Simulation summary

PBE+D3(BJ) run on Al₂AsSb (P4̄m2), under biaxial strain of +0.75% in the (001) plane finished: average volume per atom = 26.0 Å³ per atom
PET-MAD-S 1.6 (machine-learned potential) run on ScAlN₂ (R3m), +0.8% strain applied along the [11̄00] axis finished: average volume per atom = 12.5 Å³ per atom
PBEsol run on zinc-blende ZnTe, under biaxial strain of +1.6% in the (001) plane finished: average volume per atom = 28.2 Å³ per atom; vs observed: unstrained ZnTe (F-43m): volume = 28.22 Å³/atom (diffraction)
PET-OMAD-S (machine-learned potential) run on hexagonal MoP, 4 GPa finished: average volume per atom = 13.8 Å³ per atom; vs observed: MoP (P-6m2) at ambient pressure: volume = 14.35 Å³/atom (diffraction)
r2SCAN run on rutile RhO₂ finished: average volume per atom = 10.4 Å³ per atom
PBEsol run on rock-salt ScP finished: average volume per atom = 18.1 Å³ per atom; vs observed: volume = 18.74 Å³/atom (diffraction)
LDA run on ZB InP, -1% strain applied along the [111] axis finished: average volume per atom = 24.9 Å³ per atom; vs observed: unstrained InP (F-43m): volume = 25.27 Å³/atom (diffraction)
PET-OMat-S (machine-learned potential) run on AlSb (F-43m), +2.25% uniaxial strain along [111] finished: average volume per atom = 30.6 Å³ per atom; vs observed: unstrained AlSb (F-43m): volume = 28.86 Å³/atom (diffraction)
PET-OMat-S (machine-learned potential) run on hexagonal diamond Si (P6₃/mmc), under biaxial strain of -1.5% in the (101̄0) plane finished: average volume per atom = 20.0 Å³ per atom; vs observed: unstrained Si (Fd-3m): volume = 20.02 Å³/atom (diffraction)
rev-vdW-DF2 run on zinc-blende ZnS (F4̄3m), under biaxial strain of +0.8% in the (001) plane finished: average volume per atom = 19.9 Å³ per atom; vs observed: unstrained ZnS (F-43m): volume = 19.78 Å³/atom (diffraction)
PBE+rVV10L run on B3 AlAs, 8 GPa finished: average volume per atom = 21.2 Å³ per atom; vs observed: AlAs (F-43m) at ambient pressure: volume = 22.67 Å³/atom (diffraction)
PBEsol run on YAl₂N₃ (P3̄m1) finished: average volume per atom = 10.3 Å³ per atom
LDA run on InGaN2 (R3m), +2.4% uniaxial strain along [0001] finished: average volume per atom = 13.4 Å³ per atom
PBEsol run on scheelite-type NaO₄I finished: average volume per atom = 13.9 Å³ per atom; vs observed: volume = 14.18 Å³/atom (diffraction)
PBEsol run on CaGe₂ (I4/mmm) finished: average volume per atom = 23.5 Å³ per atom
MACE-MPA-0 (machine-learned potential) run on ZnCS3 (R-3c) finished: average volume per atom = 17.7 Å³ per atom
r2SCAN run on antifluorite K₂PtCl₆ finished: average volume per atom = 26.0 Å³ per atom; vs observed: volume = 25.14 Å³/atom (100 K, diffraction)
PW91 run on zinc-blende AlP (F-43m) finished: average volume per atom = 20.8 Å³ per atom
PET-OMAD-S (machine-learned potential) run on CdZnSe₂ (P4̄m2), -3% strain applied along the [001] axis finished: average volume per atom = 25.0 Å³ per atom
PBE run on LaB₆ (Pm3̄m), under biaxial strain of -2.4% in the (001) plane finished: average volume per atom = 9.8 Å³ per atom; vs observed: unstrained LaB6 (Pm-3m): volume = 10.26 Å³/atom (diffraction)
PBEsol run on CdZn (Fd3̄m) finished: average volume per atom = 18.0 Å³ per atom
PBEsol run on BN (F-43m), -2% biaxial strain in the (001) plane finished: average volume per atom = 5.7 Å³ per atom; vs observed: unstrained BN (F-43m): volume = 5.91 Å³/atom (diffraction)
r2SCAN run on Nb3Ag (Cmmm) finished: average volume per atom = 17.8 Å³ per atom
PBEsol run on 2H-SiC (P63mc), +3% biaxial strain in the (0001) plane finished: average volume per atom = 10.9 Å³ per atom; vs observed: unstrained SiC (P63mc): volume = 10.34 Å³/atom (diffraction)
PBE run on Mg₃Be (P6₃/mmc) finished: average volume per atom = 18.6 Å³ per atom
r2SCAN run on RuCuAl₂ (P4/mmm) finished: average volume per atom = 13.1 Å³ per atom
GFN1-xTB (tight binding) run on cubic BAs (F4̄3m), 10 GPa finished: average volume per atom = 12.4 Å³ per atom; vs observed: BAs (F-43m) at ambient pressure: volume = 13.63 Å³/atom (diffraction)
CHGNet 0.3.0 (machine-learned potential) run on 211 MAX phase Ti₂AlC, under biaxial strain of -1.5% in the (0001) plane finished: average volume per atom = 13.7 Å³ per atom
r2SCAN run on Li2AuSn (F-43m) finished: average volume per atom = 17.1 Å³ per atom; vs observed: volume = 16.68 Å³/atom (diffraction)
PBEsol run on L12 LiAl₃ finished: average volume per atom = 16.0 Å³ per atom
WC run on Si₂GeSn (P4̄m2) finished: average volume per atom = 24.5 Å³ per atom
GFN1-xTB (tight binding) run on zinc-blende GaP (F-43m) finished: average volume per atom = 22.5 Å³ per atom; vs observed: volume = 20.24 Å³/atom (diffraction)